First-principles data

| Compound | Space group | Case | Method | Remark | Volume [Å³/atom] | measured |
|---|---|---|---|---|---|---|
| AgAlSiS₄ | I-4 | +1% equibiaxial strain in (001) | N12 | - | 21.7 | - |
| ordered PbS₀.₂₅Se₀.₂₅Te₀.₅ | R-3m | - | PET-MAD-S 1.6 (machine-learned potential) | - | 31.6 | - |
| CaAs₂O₆ | C2/m | - | optPBE-vdW | - | 15.0 | - |
| BaMgTe2 | R-3m | - | PET-OMAD-S (machine-learned potential) | - | 33.0 | - |
| ordered Sn₀.₂₅Si₀.₂₅Ge₀.₅ | Pm | uniaxially strained by -1% along [010] | r2SCAN | - | 24.8 | - |
| PtPdSi₄ | P4/mmm | at 10 GPa | r2SCAN | - | 15.1 | - |
| Ga2Al3As2Sb3 | R3m | at 1.5 GPa | optB88-vdW | - | 26.9 | - |
| Pd₂PtSn | P4/mmm | -1.5% equibiaxial strain in (001) | LAK | - | 17.0 | - |
| KNa₂As | R3m | - | PET-MAD-S 1.6 (machine-learned potential) | - | 32.3 | - |
| CuNCO | Cmcm | - | r2SCAN+D3(BJ) | doubtful | 12.6 | - |
| chalcopyrite AgGaS₂ | I-42d | - | SevenNet-l3i5 (machine-learned potential) | - | 22.2 | volume = 21.30 Å³/atom (diffraction) |
| Na2ZnSiSe4 | I-4 | - | SCAN+rVV10 | - | 24.9 | - |
| ZnGePAs | R3m | at 2 GPa | HISS | - | 20.7 | - |
| ordered Ba₀.₅Ca₀.₅Te | P6₃/mmc | - | WC | - | 36.2 | - |
| NaAgZnSnS₄ | I-4 | - | MACE-MPA-0 (machine-learned potential) | - | 24.6 | - |
| InGa₂P₃ | C222₁ | - | PBEsol | - | 21.7 | - |
| ThCdNAs | R-3m | +1.5% uniaxial strain along [11-20] | PBEsol | - | 20.4 | - |
| Sc₂GeS | R-3m | - | PET-MAD-S 1.6 (machine-learned potential) | - | 19.5 | - |
| KCuCl₂ | R-3m | - | r2SCAN | - | 35.3 | - |
| Cs2RuClBr5 | I4mm | - | HSE06 | - | 36.1 | - |
| WTiN | C2/m | - | r2SCAN | - | 12.1 | - |
| ordered MoSSe₀.₅Te₀.₅ | P3m1 | - | r2SCAN+rVV10 | - | 20.4 | - |
| 1T-TiS2 | P-3m1 | - | LDA | - | 17.2 | volume = 19.14 Å³/atom (diffraction) |
| 1T-WS₂ | - | - | rVV10 | - | 18.6 | WS2 (R3m): volume = 17.74 Å³/atom (diffraction) |
| ordered Ge₀.₇₅Si₀.₂₅ | P-4m2 | at 4 GPa | GFN1-xTB (tight binding) | - | 22.6 | - |
| NaSe | P6₃/mmc | - | OFR2 | - | 24.4 | - |
| Cu2Sb-type MnAlGe | P4/nmm | -2% uniaxial strain along [001] | r2SCAN | - | 14.7 | unstrained MnAlGe (P4/nmm): volume = 15.15 Å³/atom (diffraction) |
| CuInSSe | I212121 | -2.25% uniaxial strain along [001] | LDA | - | 21.8 | - |
| TaIrSi | F-43m | - | r2SCAN | - | 17.3 | TaIrSi (Pnma): volume = 14.64 Å³/atom (diffraction) |
| Ti₂ZnAl₃ | P6₃/mmc | - | r2SCAN | - | 15.5 | - |
| BeZn₃S₄ | P-4m2 | - | PBEsol | - | 17.9 | - |
| MgZn3O4 | R-3m | - | rVV10 | - | 10.2 | - |